Computed values

DFT-PBEsol predicts that potassium azide (KN3) in R-3m has an E_f of -0.21 eV/atom. In the lab, KN3 (I4/mcm) shows a formation enthalpy of -1.7 kJ/mol, or -0.004405 eV/atom (298 K, tabulated standard enthalpy of formation).